Simulation summary

## dreyerite (bismuth vanadate), (001) biaxial strain, ε = +0.75%
HSE06 hybrid DFT results
lattice constant a: 7.366 Å
lattice constant c: 6.381 Å
density: 6.215 g/cm³
mean distance to the nearest neighbour: 1.822 Å
shortest distance from V to its first shell of neighbours: 1.702 Å
longest distance from V to its first shell of neighbours: 1.702 Å
lab value: unstrained BiVO4 (dreyerite, I41/amd): density 6.25 g/cm³ (X-ray); unstrained BiVO4 (dreyerite, zircon type, I41/amd): a = 7.303 Å (single crystal, X-ray diffraction)

## tetragonal Br<sub>2</sub>Cl<sub>4</sub>Rb<sub>2</sub>Ti in I4/mmm, No. 139
r2SCAN meta-GGA results
lattice constant a: 7.216 Å
lattice constant c: 10.23 Å
density: 3.244 g/cm³
mean distance to the nearest neighbour: 2.667 Å

## triclinic AgMo<sub>4</sub> in P-1, No. 2
r2SCAN meta-GGA results
lattice constant a: 3.197 Å
lattice constant b: 5.244 Å
lattice constant c: 5.247 Å
density: 10.22 g/cm³
mean distance to the nearest neighbour: 2.705 Å
mean distance from Ag to its 14 nearest neighbours: 2.953 Å

## tetragonal Ga<sub>3</sub>PSb<sub>2</sub> in I-4m2, No. 119
r2SCAN meta-GGA results
lattice constant a: 4.179 Å
lattice constant c: 17.70 Å
density: 5.195 g/cm³
mean distance to the nearest neighbour: 2.532 Å
shortest distance from P to its first shell of neighbours: 2.449 Å
longest distance from P to its first shell of neighbours: 2.449 Å

## CoMo3 in Immm, -0.5% uniaxial strain along [001]
r2SCAN meta-GGA results
lattice constant a: 3.147 Å
lattice constant b: 4.343 Å
lattice constant c: 8.581 Å
density: 9.821 g/cm³
mean distance to the nearest neighbour: 2.644 Å
shortest distance from Co to its first shell of neighbours: 2.681 Å

## sinoite (disilicon dinitride oxide), (100) biaxial strain, ε = -0.8%
r2SCAN meta-GGA results
lattice constant a: 8.913 Å
lattice constant b: 5.457 Å
lattice constant c: 4.817 Å
density: 2.840 g/cm³
mean distance to the nearest neighbour: 1.661 Å
shortest distance from Si to its first shell of neighbours: 1.625 Å
lab value: Si2N2O (Cmc21): a = 8.872, b = 5.492, c = 4.849 Å (diffraction, on the paper's own axes); unstrained Si2N2O (orthorhombic, Cmc21): density 2.81 g/cm³ (theoretical (full) density)

## rhombohedral In<sub>2</sub>S<sub>3</sub>Sb<sub>2</sub>Se<sub>3</sub> in R3m, No. 160
r²SCAN+D3(BJ) results
lattice constant a: 3.934 Å
lattice constant c: 55.56 Å
density: 5.393 g/cm³
mean distance to the nearest neighbour: 2.682 Å
shortest distance from Sb to its first shell of neighbours: 2.653 Å
longest distance from Sb to its first shell of neighbours: 2.982 Å

## AgAl5 in P4/mmm
r2SCAN meta-GGA results
lattice constant a: 2.856 Å
lattice constant c: 11.88 Å
density: 4.160 g/cm³
mean distance to the nearest neighbour: 2.821 Å

## rhombohedral GaIn<sub>2</sub>N<sub>5</sub>Y<sub>2</sub> in R-3m, No. 166, (10-10) biaxial strain, ε = -1.5%
HSE06 hybrid DFT results
lattice constant a: 3.353 Å
lattice constant c: 38.85 Å
density: 7.320 g/cm³
mean distance to the nearest neighbour: 2.276 Å
shortest distance from N to its first shell of neighbours: 2.185 Å
longest distance from N to its first shell of neighbours: 2.372 Å

## orthorhombic CaLaPdZn<sub>2</sub> in Imm2, No. 44, (100) biaxial strain, ε = +2.4%
r2SCAN meta-GGA results
lattice constant a: 4.665 Å
lattice constant b: 5.132 Å
lattice constant c: 9.669 Å
density: 5.970 g/cm³
mean distance to the nearest neighbour: 2.793 Å
shortest distance from La to its first shell of neighbours: 3.092 Å

## orthorhombic ordered MgS<sub>0.2</sub>Se<sub>0.8</sub> in Immm, No. 71, under 8 GPa pressure
r2SCAN meta-GGA results
lattice constant a: 3.706 Å
lattice constant b: 5.244 Å
lattice constant c: 18.54 Å
density: 4.328 g/cm³
mean distance to the nearest neighbour: 2.598 Å
shortest distance from S to its first shell of neighbours: 2.550 Å

## monoclinic AlBN<sub>2</sub> in Pm, No. 6, (100) biaxial strain, ε = -0.75%
r²SCAN+rVV10 results
lattice constant a: 3.122 Å
lattice constant b: 2.762 Å
lattice constant c: 4.390 Å
density: 2.939 g/cm³
mean distance to the nearest neighbour: 1.526 Å
shortest distance from N to its first shell of neighbours: 1.371 Å

## antifluorite K2O in Fm-3m
HSE06 hybrid DFT results
lattice constant a: 6.408 Å
density: 2.378 g/cm³
mean distance to the nearest neighbour: 2.775 Å
mean distance from K to its 4 nearest neighbours: 2.775 Å
lab value: a = 6.436 Å (anti-fluorite, 298 K), density 2.32 g/cm³ (cubic, 293 K, listed as specific gravity)

## trigonal CsF<sub>6</sub>NaSe in P312, No. 149, (0001) biaxial strain, ε = -1%
r2SCAN meta-GGA results
lattice constant a: 5.707 Å
lattice constant c: 6.393 Å
density: 3.213 g/cm³
mean distance to the nearest neighbour: 2.102 Å
shortest distance from Cs to its first shell of neighbours: 3.000 Å
longest distance from Cs to its first shell of neighbours: 3.000 Å

## tetragonal N<sub>3</sub>Ti<sub>2</sub>Y in I4/mmm, No. 139
r2SCAN meta-GGA results
lattice constant a: 3.191 Å
lattice constant c: 13.29 Å
density: 5.561 g/cm³
mean distance to the nearest neighbour: 2.085 Å
shortest distance from Y to its first shell of neighbours: 2.256 Å
longest distance from Y to its first shell of neighbours: 2.348 Å

## hexagonal yttrium oxide in P-3m1, No. 164
DFT (PBEsol) results
lattice constant a: 3.637 Å
lattice constant c: 5.783 Å
density: 5.660 g/cm³
mean distance to the nearest neighbour: 2.257 Å
lab value: Y2O3 (cubic, Ia-3): density 5 g/cm³